How well do first-principles methods describe TlSbTe2 (R-3m)?

Lattice constant c: expt.: 23.2 Å (F5_1); 23.302 Å (CsCl2I type); 23.303 Å (diffraction) | calculated: PBEsol 22.98 Å; PBE 23.83 Å; r2SCAN 23.74 Å
Lattice constant a: expt.: 4.439 Å (F5_1); 4.425 Å (CsCl2I type) | calculated: PBE 4.498 Å; r2SCAN 4.467 Å; PBEsol 4.418 Å
Lattice thermal conductivity at 300 K: expt.: 0.6 W/(m K) (thermal conductivity, α-NaFeO2 type, lattice part) | calculated: r²SCAN+rVV10 1.1 W/(m K)
Volume: expt.: 32.93 Å³/atom (diffraction) | calculated: PBE 34.79 Å³/atom; r²SCANh 34.09 Å³/atom; mBEEF 33.69 Å³/atom; PET-OMat-S (machine-learned potential) 34.99 Å³/atom; LDA 31.01 Å³/atom; r2SCAN 34.22 Å³/atom; rev-vdW-DF2 33.81 Å³/atom; r²SCAN+rVV10 33.29 Å³/atom; HSE06 34 Å³/atom; rSCAN 34.28 Å³/atom; PBEsol 32.39 Å³/atom; SevenNet-l3i5 (machine-learned potential) 34.76 Å³/atom; HSE06+D3 31.54 Å³/atom; PET-OMAD-S (machine-learned potential) 32.21 Å³/atom
Density: expt.: 7.34 g/cm³ (X-ray density); 7.26 g/cm³ | calculated: PBE 6.937 g/cm³; HSE06+D3 7.65 g/cm³; r2SCAN 7.05 g/cm³; r²SCAN+rVV10 7.25 g/cm³; r²SCANh 7.08 g/cm³; PBEsol 7.451 g/cm³; HSE06 7.1 g/cm³; rev-vdW-DF2 7.14 g/cm³